crystal	symmetry	system	measured	theory	remark	result
strontium peroxide(001)	I4/mmm	-	-	DFT (r2SCAN)	-	surface energy 0.32 J/m²
TbCu2In	Fm-3m	-	-	DFT (r2SCAN)	4f moments left out	net moment 0.00 μB per atom
Ba6GeO2	C2/m	-	-	r2SCAN+rVV10	the magnetic order is undecided	net moment 0.00 μB per atom
Mg3Ag6In	P21/m	-	-	DFT (r2SCAN)	-	energy of formation -0.14 eV per atom
Ca7CdNb16O32	Cm	-	-	r2SCANh	-	calculated band gap 1.62 eV
Sc3Ni2	P-1	(01-2) surface, no spin	-	DFT (r2SCAN)	-	work function 3.57 eV
Ba2NiZr3F20	P1	-	-	hybrid DFT (HSE06)	-	calculated band gap 3.83 eV
beta-K2SO4-type barium orthosilicate	-	-	volume = 15.84 Å³/atom (diffraction)	hybrid DFT (HSE06)	-	volume 16.0 Å³ per atom
Sc2Ti2N3	C2/m	neutral N vacancy, N-rich	-	DFT (r2SCAN)	-	defect formation energy 4.73 eV
Nd2ScSi2(110)	P4/mbm	-	-	DFT (r2SCAN)	-	surface energy 1.38 J/m²
2H-zinc sulphide	-	-	volume = 19.81 Å³/atom (diffraction)	r2SCAN+rVV10	-	volume 19.4 Å³ per atom
Cu2GeO3	Cc	C_O center	-	the study of a defect (r2SCAN, against HSE06's band edges)	-	defect's formation energy in mid-gap, under the growth that favours it 3.66 eV
TlLaP2Se6	P21/c	-	-	hybrid DFT (HSE06)	-	calculated least direct gap 2.80 eV
Y4ThN4	R-3m	-	-	DFT (r2SCAN)	-	elongation of the equilibrium shape 1; flatness of the equilibrium shape 1.103; mean surface energy of the equilibrium shape 1.13 J/m²; formation energy of a 5 nm particle -1.482 eV per atom
PbMg7Cd24Te32	Fmm2	-	-	HSEsol	-	density 5.44 g/cm³; energy above competing phases 15 meV/atom
NdBrF2	R-3m	-	-	DD-r2SCANH	4f levels left out	excess of the least direct gap over the band gap by DD-r2SCANH 0.00 eV